{"formula": "ordered Hg0.5Zn0.5Se0.5Te0.5", "sg": "P3m1, #156", "xc": "HSE06", "calculated smallest direct gap [eV]": 0.201}
{"formula": "C4Mo3Nb5", "sg": "Cm, #8", "xc": "r2SCAN", "density [g/cm³]": 8.227, "mean distance to the nearest neighbour [Å]": 2.144, "lattice constant a [Å]": 10.76, "lattice constant b [Å]": 6.223, "lattice constant c [Å]": 4.827, "β of the conventional cell [°]": 90.45}
{"formula": "Au3Zn", "sg": "Pm-3m, #221", "xc": "SCAN", "remark": "doubtful", "mean Fermi velocity [10⁵ m/s]": 10.70}
{"formula": "L21 AlNbRu2", "case": "under uniaxial strain of +0.5% in the [111] direction", "xc": "PBEsol", "volume [Å³ per atom]": 14, "observed": "unstrained AlNbRu2 (Fm-3m): volume = 14.43 Å³/atom (diffraction)"}